Calculated properties

Compound, Symmetry, Case, lab value, Method, Volume [Å³ per atom]
2H delafossite AgInO2, -, -, AgInO2 (R-3m): volume = 14.63 Å³/atom (diffraction), DFT (LDA), 14.1
BaSi, No. 63, -, volume = 30.97 Å³/atom (diffraction), DFT-PBEsol, 30.0
breithauptite (NiSb), P63/mmc, at 10 GPa, NiSb (P63/mmc) at ambient pressure: volume = 17.22 Å³/atom (diffraction), DFT-PBEsol, 15.8
TiCrC2, R-3m, -, -, DFT-PBEsol, 8.9
Co2ZrSi2, I4/mmm, -, -, DFT (LDA), 12.9
InS2Tl-II, -, -, volume = 23.39 Å³/atom (diffraction), DFT (LDA), 22.5
AlB2N2P, P3m1, -, -, LAK, 9.7
CaP2Pb2, No. 164, -, -, DFT-r2SCAN, 28.0
RhAl, P63/mmc, -, -, DFT-r2SCAN, 13.9
ZnTe, F-43m, +3% biaxial strain in the (001) plane, unstrained ZnTe (F-43m): volume = 28.22 Å³/atom (diffraction), PET-OMAD-S (machine-learned potential), 28.7
hexagonal K3Sb, -, -, volume = 42.02 Å³/atom (diffraction), PBE+D3(BJ), 41.3
Ti2AlC MAX phase, P63/mmc, -1% biaxial strain in the (0001) plane, -, CHGNet 0.3.0 (machine-learned potential), 13.8
Ag, Fm-3m, -, "volume = 17.05 Å³/atom (293 K, diffraction)", GFN1-xTB (tight binding), 18.9
KBr, Pm-3m, -, KBr (Fm-3m): volume = 35.94 Å³/atom (diffraction), DFT (LDA), 28.1
CdSe2Zn, No. 160, -, -, PET-OMAD-S (machine-learned potential), 25.2
BrCl3Li4, No. 221, -, -, DFT-PBE, 18.1
α-CoNaO2, -, -, -, DFT-PBEsol, 9.3
CaC2-type C2Y, -, uniaxially strained by -3% along [001], unstrained C2Y (I4/mmm): volume = 13.95 Å³/atom (diffraction), PW91, 13.6
cubic BP, -, -, volume = 11.68 Å³/atom (diffraction), PET-MAD-S 1.6+D3(BJ) (machine-learned potential), 11.6
hcp Sc, P63/mmc, -, volume = 24.81 Å³/atom (diffraction), SevenNet-0 (machine-learned potential), 24.6
CCaN2, No. 166, ε_biax = -0.8% in the (0001) plane, unstrained CCaN2 (R-3m): volume = 14.54 Å³/atom (diffraction), PET-OMAD-S (machine-learned potential), 14.1
VNb2N3, P-6m2, -, -, PET-OMAD-S (machine-learned potential), 10.0
tetra-auricupride (AuCu), -, -, volume = 14.39 Å³/atom (diffraction), r²SCAN+SOC, 14.4
Ni2SnZr, No. 225, -, volume = 15.38 Å³/atom (diffraction), SCAN, 15.2
C15 HfZn2, Fd-3m, +1.6% biaxial strain in the (001) plane, unstrained HfZn2 (Fd-3m): volume = 16.34 Å³/atom (diffraction), PET-OMat-S (machine-learned potential), 16.9
B2 MgY, -, uniaxially strained by +2.4% along [110], unstrained MgY (Pm-3m): volume = 27.37 Å³/atom (diffraction), CHGNet 0.3.0 (machine-learned potential), 27.6
Ga3NP2, I-4m2, -, -, DFT-PBEsol, 16.8
zincblende SZn, No. 216, ε_biax = -0.8% in the (001) plane, unstrained SZn (F-43m): volume = 19.78 Å³/atom (diffraction), DFT-r2SCAN, 19.4
AlBAs2, P-4m2, -, -, DFT-PBEsol, 18.0
antifluorite Na2O, -, uniaxially strained by -3% along [001], unstrained Na2O (Fm-3m): volume = 14.25 Å³/atom (diffraction), optB88-vdW, 13.8
MgSe2Zn, No. 156, ε_biax = -1% in the (0001) plane, -, SevenNet-l3i5 (machine-learned potential), 25.1
B2NP, No. 38, -, -, PBE+D3, 10.7